Computed values

With PBEsol, we obtain for Ga substituting for Hg in AgCuHgI4 [P222] (1 in 4) (remark: doubtful) a net spin moment of the cell of 0.499 μB and a largest spin moment on one atom of 0.118 μB.

Calculations on GeCSi6 [Cm, no. 8] with LDA yield a volume of 17.3 Å³ per atom.

With r2SCAN, we obtain for Al5P3As2 [I-4m2, no. 119] a lattice constant a of 3.930 Å and a lattice constant c of 27.78 Å.

With PBE+D3(BJ), we obtain for a sheet of WSTe [Pm] (2 layers) a mean distance to the nearest neighbour of 2.538 Å, a height between the outermost atoms of 10.43 Å and a mean spacing of the layers of 6.350 Å.

With LDA, we obtain for NbTa3O10 [Cm, no. 8] a formation energy of -3.27 eV per atom.

With PBEsol+D3(BJ), we obtain for the (0001) surface of hcp Cd [P63/mmc] (10.6 Å film) (remark: doubtful) a density of states within about 0.2 eV of the Fermi level of 0.225 states/eV per atom.

Calculations on neutral interstitial O in Ti4ZrN5 [I4/m, no. 87] (supercell of 30 atoms) with r2SCAN yield a density of states within about 0.4 eV of the Fermi level of 0.377 states/eV per atom.

With PBEsol, we obtain for RuPbO3 [I4/mcm, no. 140] a calculated band gap of 0.00 eV.

Calculations on N at the O position (2-fold site) in InCu2LaO4 [C2/m, no. 12] (with 6.25% nitrogen and +2% equibiaxial strain parallel to (001) in the ordered crystal's frame) with PBE yield a lattice constant a of 11.92 Å, a lattice constant b of 3.716 Å, a lattice constant c of 6.142 Å, a mean distance from the doped site to its nearest neighbour of 1.784 Å and a change in volume per atom of -0.030 %.

Calculations on the (100) surface of TiWO5 [Pmn21] (7.6 Å film) with r2SCAN yield an electron affinity of 4.72 eV.

Calculations on tantala (Ta2O5) [Pmmn, no. 59] with HSE06@PBE yield a calculated band gap of 4.05 eV. Measurements on Ta2O5 (phase not stated) find a band gap of 4.0 eV.

Calculations on elemental silver (Ag) [R-3m, no. 166] with CHGNet 0.3.0 (machine-learned potential) yield a volume of 18.0 Å³ per atom. When Ag (Fm-3m) is measured, the volume is 16.87 Å³/atom (diffraction).

Calculations on the neutral La self-interstitial in rock-salt lanthanum monoselenide [Fm-3m, no. 225] (supercell of 32 atoms) with PBE yield a largest shift of a host atom of 0.369 Å.

With HSEsol, we obtain for a neutral Ti vacancy in titania (TiO2) [C2221, no. 20] (supercell of 36 atoms) a calculated gap between filled and empty levels of 0.973 eV, a net spin moment of the cell of 2 μB and a largest spin moment on one atom of 0.699 μB.

Calculations on AlGa3N4 [Pm, no. 6] with PET-OMAD-S (machine-learned potential) yield a formation energy of -0.83 eV per atom.

Calculations on the (100) face of Pd2GeSi [P21, no. 4] (9.8 Å thick film) with PBE (remark: doubtful: it includes the strain energy of another functional's geometry) yield a surface energy of 0.62 J/m².

With PBEsol, we obtain for a neutral Sc vacancy in rock-salt ScN [Fm-3m] (54-atom cell) (remark: doubtful) a net spin moment of the cell of 0.001 μB and a largest spin moment on one atom of 0.000 μB.

Calculations on Ti2GeO6 [C222] with PBE yield a volume of 19.2 Å³ per atom.

With PET-OMat-S (machine-learned potential), we obtain for the (11-20) face of AlSc3N4 [R-3m, no. 166] (4.7 Å thick film) a surface energy of 2.80 J/m².

Calculations on the (001) face of NiSrO2 [Cmcm, no. 63] (7.4 Å thick film) with PBEsol yield a surface energy of 1.03 J/m².

With PBE, we obtain for Te at the I position (4-fold site) in BaNa4S2I2 [P4/mmm, no. 123] (with 25% tellurium) a net spin moment of the cell of 0.991 μB and a largest spin moment on one atom of 0.264 μB.

With PBE+D3(BJ), we obtain for a two-dimensional (2D) nanosheet of 4H-cadmium(II) iodide (3L) a mean distance to the nearest neighbour of 2.999 Å, a height between the outermost atoms of 17.20 Å and a mean spacing of the layers of 6.865 Å.

With PBE, we obtain for RbCsGeF6 [F-43m, no. 216] a density of 3.706 g/cm³, a mean distance to the nearest neighbour of 2.142 Å, a lattice constant a of 8.987 Å, a mean distance from Rb to its 12 nearest neighbours of 3.203 Å and a mean distance from Cs to its 12 nearest neighbours of 3.203 Å.

With PBE, we obtain for Sn2Cd2AsP3 [C2, no. 5] a mean distance from As to its 4 nearest neighbours of 2.660 Å and a mean distance from P to its 4 nearest neighbours of 2.577 Å.